Computed values

Within vdW-DF2, rock-salt ytterbium(II) sulfide is found to have an energy of formation of -2.21 eV per atom. As measured, it has a formation enthalpy of -97.9 kcal/mol (298 K).
pyrite-type ruthenia was studied in r2SCAN+D3, where its energy of formation equals -1.14 eV per atom. Measurements on RuO2 (P42/mnm) find a formation enthalpy of -305 kJ/mol, or -1.054 eV/atom.
rock-salt europous oxide was studied in r2SCAN+D4, where its elastic constant C33 equals 224 GPa, its elastic constant C44 equals 55.7 GPa and its elastic constant C66 equals 55.7 GPa. Experimentally, it has a C44 of 54.2 GPa (single crystal, 78 K, ultrasonic velocities).
rock-salt lead monotelluride was studied in MS2, where its TO phonon at Γ equals 42.5 cm⁻¹. As measured, PbTe (Fm-3m) has a zone-centre TO phonon of 32 cm⁻¹.
Within LDA, hexagonal LuCo3B2 (P6/mmm) is found to have a net moment of 0.00 μB per atom.
skutterudite cobalt triarsenide was studied in vdW-DF-cx, where its energy of formation equals -0.33 eV per atom.
Within rev-vdW-DF2, L21 Ni2TaAl is found to have an energy of formation of -0.47 eV per atom.
Within B3LYP, Ba2YbTaO6 (Fm-3m) is found to have a volume of 15.2 Å³ per atom. Experimentally, Ba2YbTaO6 (Fm-3m) has a volume of 14.77 Å³/atom (diffraction).
Within PBE+D3, alpha-FeP4 (P21/c) is found to have an energy of formation of -0.49 eV per atom.
Within r2SCAN-L, L12 FePt3 (remark: in its own antiferromagnetic order) is found to have a net moment of 0.00 μB per atom. Measurements on FePt3 (disordered, Fm-3m) find a saturation moment per atom of 1 μB (disordered by plastic deformation, 24.9 at.% Fe).
1T-ZrSe2 (P-3m1) was studied in HSE06, where its calculated band gap equals 1.10 eV. Experimentally, ZrSe2 (P-3m1) has a band gap of 1.2 eV (1T).
Within vdW-DF2, CdI2-type titanium(II) chloride (P-3m1) (remark: it relaxed far from the starting structure) is found to have a lattice constant a of 3.707 Å and a lattice constant c of 5.973 Å. In the lab, it shows a = 3.561, c = 5.875 Å.
Within rVV10, tetragonal InPS4 (I-4) is found to have a volume of 24.7 Å³ per atom. In experiments on it, the volume is 23.87 Å³/atom (diffraction).
orthorhombic elemental iodine (structure relaxed with r2SCAN+rVV10) was studied in G0W0@PBE, where its calculated band gap equals 1.77 eV. In experiments on I (Cmce), the band gap is 1.3 eV.
Within r2SCAN+rVV10, melilite-type Sr2CdGe2OS6 is found to have a lattice constant a of 9.609 Å and a lattice constant c of 6.202 Å. As measured, it has a = 9.608 Å (tetragonal).
defect chalcopyrite zinc indium telluride was studied in HSE06+D3, where its energy of formation equals -0.43 eV per atom.
Within r²SCAN, Cs2SO4 (Pnma) is found to have an energy of formation of -2.02 eV per atom. In the lab, Cs2SO4 (Pnma) shows a formation enthalpy of -1442.4 kJ/mol (298.15 K, solution calorimetry cycle).
Ce2O3 (P-3m1) was studied in r2SCAN+rVV10, where its cohesive energy equals 7.11 eV per atom.
trigonal caesium hexafluorohafnate (Cs2HfF6) (P-3m1) was studied in HSE06+D3, where its energy of formation equals -3.63 eV per atom.
CdI2-type vanadous chloride was studied in r2SCAN-L (remark: in its own antiferromagnetic order), where its net moment equals 0.00 μB per atom.
alpha-niobium hemicarbide (Pnma) was studied in BLYP, where its energy of formation equals -0.45 eV per atom. When Nb2C (phase not stated) is measured, the formation enthalpy is -195 kJ/mol (298 K).
rock-salt strontium monotelluride (Fm-3m) was studied in OFR2, where its elastic constant C33 equals 88.3 GPa, its elastic constant C44 equals 15.8 GPa and its elastic constant C66 equals 15.8 GPa.
Ca3Ga3TaSi2O14 (P321) was studied in vdW-DF2, where its volume equals 13.2 Å³ per atom. As measured, Ca3Ga3TaSi2O14 (P321) has a volume of 12.35 Å³/atom (diffraction).
zircon-type lutetium(III) phosphate was studied in vdW-DF2, where its elastic constant C33 equals 343 GPa, its elastic constant C44 equals 75.8 GPa and its elastic constant C66 equals 23.2 GPa. In experiments on it, the C33 is 382 GPa (Brillouin scattering), the C44 is 84.6 GPa (Brillouin scattering) and the C66 is 21.7 GPa (Brillouin scattering).